{"formula": "TiTaB₂", "sg": "R3̄m", "xc": "DFT-PBEsol", "formation enthalpy [eV per atom]": -0.54}
{"formula": "InTe", "sg": "P63/mmc", "xc": "revPBE", "remark": "doubtful: it includes the strain energy of another functional's geometry", "formation enthalpy [eV per atom]": -0.23, "expt.": "InTe (I4/mcm): formation enthalpy = -71.2 kJ/mol, or -0.369 eV/atom (298.15 K, direct synthesis in a calorimetric bomb)"}
{"formula": "Y₃Sc₂InN₆", "sg": "P2/m", "xc": "DFT-PBE", "remark": "doubtful: it includes the strain energy of another functional's geometry", "formation enthalpy [eV per atom]": -1.39}
{"formula": "NbTa₃Co₈", "sg": "P3m1", "xc": "MACE-MPA-0 (machine-learned potential)", "formation enthalpy [eV per atom]": -0.21}